{"compound": "ZrMo3N4", "space_group": "C2/m, no. 12", "method": "PBEsol", "atomic volume [Å3/atom]": 10.4}
{"compound": "IrAs", "space_group": "P6_3/mmc, no. 194", "method": "LDA", "atomic volume [Å3/atom]": 16.2}
{"compound": "Cd2Zn2S3Te", "space_group": "Pmmm, no. 47", "method": "SevenNet-l3i5 (machine-learned potential)", "atomic volume [Å3/atom]": 21.1}
{"compound": "rock salt MgO", "system": "biaxially strained by -1.5% in the (111) plane", "method": "r2SCAN", "atomic volume [Å3/atom]": 9.1, "experiment": "unstrained MgO (Fm-3m): volume = 9.35 Å³/atom (300 K, diffraction)"}
{"compound": "InGa3Al2N6", "space_group": "Cm", "system": "-0.5% biaxial strain in the (001) plane", "method": "PET-MAD-S 1.6 (machine-learned potential)", "atomic volume [Å3/atom]": 11.6}
{"compound": "WMo3N4", "space_group": "P-6m2", "method": "PET-OMat-S (machine-learned potential)", "atomic volume [Å3/atom]": 10.1}
{"compound": "SnZn3O4", "space_group": "C2/m, no. 12", "method": "SevenNet-l3i5 (machine-learned potential)", "atomic volume [Å3/atom]": 12.4}
{"compound": "Ga2AlAs3", "space_group": "Cm", "system": "-1% uniaxial strain along [100]", "method": "PBE", "atomic volume [Å3/atom]": 23.7}
{"compound": "stannite-type Cu2ZnGeTe4", "system": "biaxially strained by +2.4% in the (001) plane", "method": "PET-OMat-S (machine-learned potential)", "atomic volume [Å3/atom]": 28.5}
{"compound": "MnFeC2O6", "space_group": "R-3, no. 148", "method": "PET-OMat-S (machine-learned potential)", "atomic volume [Å3/atom]": 10.5}
{"compound": "half-Heusler MgLiN", "method": "PBEsol", "atomic volume [Å3/atom]": 10.2}
{"compound": "A15 Nb3Ge", "method": "PBE", "atomic volume [Å3/atom]": 17.2, "experiment": "volume = 17.25 Å³/atom (diffraction)"}
{"compound": "NbMo2", "space_group": "P-3m1, no. 164", "system": "biaxially strained by +3.6% in the (0001) plane", "method": "r2SCAN", "atomic volume [Å3/atom]": 16.9}
{"compound": "cubic CsPbCl3", "space_group": "Pm-3m", "method": "vdW-DF-cx", "atomic volume [Å3/atom]": 36.4, "experiment": "volume = 35.22 Å³/atom (diffraction)"}
{"compound": "ordered Mg0.5Cd0.5Ag", "space_group": "Fm-3m, no. 225", "method": "RPBE", "atomic volume [Å3/atom]": 19.6, "experiment": "volume = 18.29 Å³/atom (diffraction)"}
{"compound": "HfTaN", "space_group": "Pm", "method": "PBEsol", "atomic volume [Å3/atom]": 13.9}
{"compound": "CaCdSn6S8", "space_group": "P-42m, no. 111", "method": "PBE", "atomic volume [Å3/atom]": 33.1}
{"compound": "gamma TiAl", "method": "PBEsol", "atomic volume [Å3/atom]": 15.8}
{"compound": "ordered Sc0.5Ga0.5N", "space_group": "R3m, no. 160", "method": "MACE-MPA-0 (machine-learned potential)", "atomic volume [Å3/atom]": 13.2}
{"compound": "simple cubic Sn", "method": "PET-OMat-S (machine-learned potential)", "atomic volume [Å3/atom]": 29.4, "experiment": "Sn (I41/amd): volume = 27.06 Å³/atom (298 K, diffraction)"}
{"compound": "Ge4SSe7", "space_group": "C2", "method": "PBE+D3(BJ)", "remark": "doubtful: it relaxed to a cell whose proportions differ from the given one's by over 8%", "atomic volume [Å3/atom]": 26.0}
{"compound": "epsilon-FeSi", "system": "at 2 GPa", "method": "PBE", "atomic volume [Å3/atom]": 11.0}
{"compound": "cubic BaTiO3", "system": "ε_[001] = -1%, uniaxial", "method": "LDA", "atomic volume [Å3/atom]": 12.3, "experiment": "unstrained BaTiO3 (Pm-3m): volume = 12.86 Å³/atom (diffraction)"}
{"compound": "Ba2CaOsO6", "space_group": "Fm-3m, no. 225", "system": "at 3 GPa", "method": "PBEsol", "atomic volume [Å3/atom]": 14.0, "experiment": "Ba2CaOsO6 (Fm-3m) at ambient pressure: volume = 14.60 Å³/atom (diffraction)"}